r2SCAN+U run on Cl4 Cr1 F2 W1 (P4/m, No. 83) finished: E_form = -1.60 eV per atom
r2SCAN+rVV10 run on LiTaN2 (I41/amd) finished: magnetic moment per atom = 0.00 μB per atom
HSE06 run on As2 Po1 Te2 (C2/m, No. 12) finished: calculated smallest direct band-gap energy Eg,dir = 0.70 eV
GGA-PBEsol run on Ba1 F6 Hg1 Tl2 (R-3, No. 148) finished: E_form = -2.21 eV per atom
r2SCAN+rVV10 run on CsRbFe2Te4 (C2) finished: volume = 36.3 Å³ per atom
r2SCAN+rVV10 run on Ac1 Ge1 N1 (P2_1/c, No. 14) finished: calculated smallest direct band-gap energy Eg,dir = 0.64 eV
PBE+U linear response, mean field run on Ba1 Mn2 N2 (I4/mmm, No. 139), transition: Néel finished: linear-response MFA antiferromagnetic transition temperature T_N = 2024 K
HSE06 run on Au1 La1 O3 (C2/c, No. 15) finished: volume = 14.9 Å³ per atom; vs measured: Au1 La1 O3 (Pbcm): volume 15.02 Å³/atom (diffraction)
HSE06 run on BaMg2F6 (Fm-3m) finished: magnetic moment per atom = 0.00 μB per atom
r2SCAN+D3 run on Cl2 Hg3 Te2 (I2_13, No. 199) finished: magnetic moment per atom = 0.00 μB per atom
HSE06 run on Hf1 O3 Ra1 (Pm-3m, No. 221) finished: calculated band gap = 5.21 eV
r²SCAN run on YbBi2O4Br (P4/mmm) finished: volume = 17.1 Å³ per atom; vs measured: volume 16.91 Å³/atom (diffraction)
r²SCAN run on ZrIrGe (Pnma) finished: magnetic moment per atom = 0.00 μB per atom
r²SCAN run on Ca6 Cd1 Ni1 Sn1 (Immm, No. 71) finished: magnetic moment per atom = 0.00 μB per atom
HSE06 run on F7 Hf1 In1 Pb1 (Cm, No. 8) finished: magnetic moment per atom = 0.00 μB per atom
r2SCANh run on chalcopyrite AgInS2 (I-42d) finished: calculated band gap = 1.47 eV; vs measured: band gap 1.87 eV (chalcopyrite, direct)